{"formula": "SrO", "sg": "P63/mmc", "xc": "the Bethe-Salpeter equation (on r2SCAN's bands)", "S_1 exciton binding energy (BSE) [eV]": 0.603, "first bright exciton energy above S_1 [meV]": 73, "offset above S_1 of the lowest singlet exciton that is not optically dark [meV]": 73, "total oscillator strength per unit volume of the lowest-energy bright exciton [per nm³]": 1.39, "polarization-maximized oscillator strength of the lowest bright excitonic transition [per nm³]": 4.2, "ΔE_ST [meV]": 33.2}
{"formula": "Be2PI", "sg": "Pna2_1", "xc": "DFT-r2SCAN", "atomic volume [Å³/atom]": 20.0}
{"formula": "Ni2TaTe3", "sg": "P2_1/m", "xc": "r2SCAN+rVV10", "remark": "the magnetic order is undecided", "site magnetic moment (max.) [μB]": 0.25, "saturation magnetic polarisation J_s [T]": 0.04, "abs(P(E_F)) [%]": 21, "energetic preference for ferromagnetism over the lowest-lying alternative ordering [meV per magnetic atom]": 3}
{"formula": "Re2Se3S", "sg": "P-1", "case": "gap: HSE06, wavelength: 589, thickness: 500", "xc": "an independent-particle absorption spectrum (r2SCAN+rVV10, shifted to HSE06's gap)", "theoretical energy of the absorption threshold above the fundamental gap [eV]": 0.06, "polarization anisotropy of the absorption onset [eV]": 0.23, "absorption coefficient at 589 nm [per μm]": 6.72, "maximum theoretical power conversion efficiency (PCE) of a solar absorber layer 500 nm thick [%]": 25.1, "refractive index n (λ = 589 nm)": 4.37, "birefringence Δn at 589 nm": 1.686}
{"formula": "cubic CsLiMoO4", "xc": "DFT-HSE06", "theoretical band gap E_g [eV]": 6.05, "experiment": "optical gap 4.2 eV (single crystal, optical absorption edge)"}
{"formula": "WOBr3", "sg": "C2/m", "xc": "r2SCAN+rVV10", "ρ_calc [g/cc]": 5.86, "signed distance to the hull of all other phases (positive above) [meV atom⁻¹]": -15, "cohesive energy per atom [eV per atom]": 4.22, "experiment": "WOBr3 (phase not stated): density 5.87 g/cm³"}
{"formula": "InGa2AsP2", "sg": "Imm2", "case": "carriers: holes", "xc": "a calculation of masses (PBEsol's bands fitted to HSE06's, with spin-orbit coupling)", "HSE06 mean hole effective mass m_h* [m0]": 0.31, "smallest principal hole effective mass (HSE06) [m0]": 0.14, "largest eigenvalue of the HSE06 hole effective mass tensor [m0]": 1.77, "m*_DOS,h (HSE06) [m0]": 0.41, "assured valence-band density of states effective mass at the HSE06 level [m0]": 0.41, "N_v*K* for holes (HSE06)": 1.5}
{"formula": "Cs2MoBr6", "sg": "I4/mmm", "xc": "r2SCAN+rVV10", "ρ_calc [g/cc]": 4.63, "signed distance to the hull of all other phases (positive above) [meV atom⁻¹]": -52, "cohesive energy per atom [eV per atom]": 3.22}
{"formula": "Mg2Cu3Zn", "sg": "R-3m", "case": "wavelength: 633, thickness: 10", "xc": "DFT-PBE", "CIELAB chroma": 11, "integrated solar absorptance A_sol of an optically flat surface [%]": 23, "visible light transmittance of a film 10 nm thick [%]": 36, "width of the photon-energy range with indefinite permittivity [eV]": 0.00, "633 nm reflectivity contrast between light polarizations [points]": 9, "volume-normalized absorption cross-section of a small spherical particle in water, averaged over λ = 400–700 nm [μm² per μm³]": 20.0}
{"formula": "TlLaCd2Se4", "sg": "R-3m", "xc": "r2SCAN+rVV10", "ρ_calc [g/cc]": 6.08, "cohesive energy per atom [eV per atom]": 3.65}
{"formula": "PbV2O6", "sg": "P-3", "xc": "r2SCAN, averaged at 300 K", "average hole effective mass [m0]": 1.35}
{"formula": "CsCuCl2", "sg": "Cmcm", "xc": "r2SCAN+rVV10", "ΔE_f [eV per atom]": -1.48}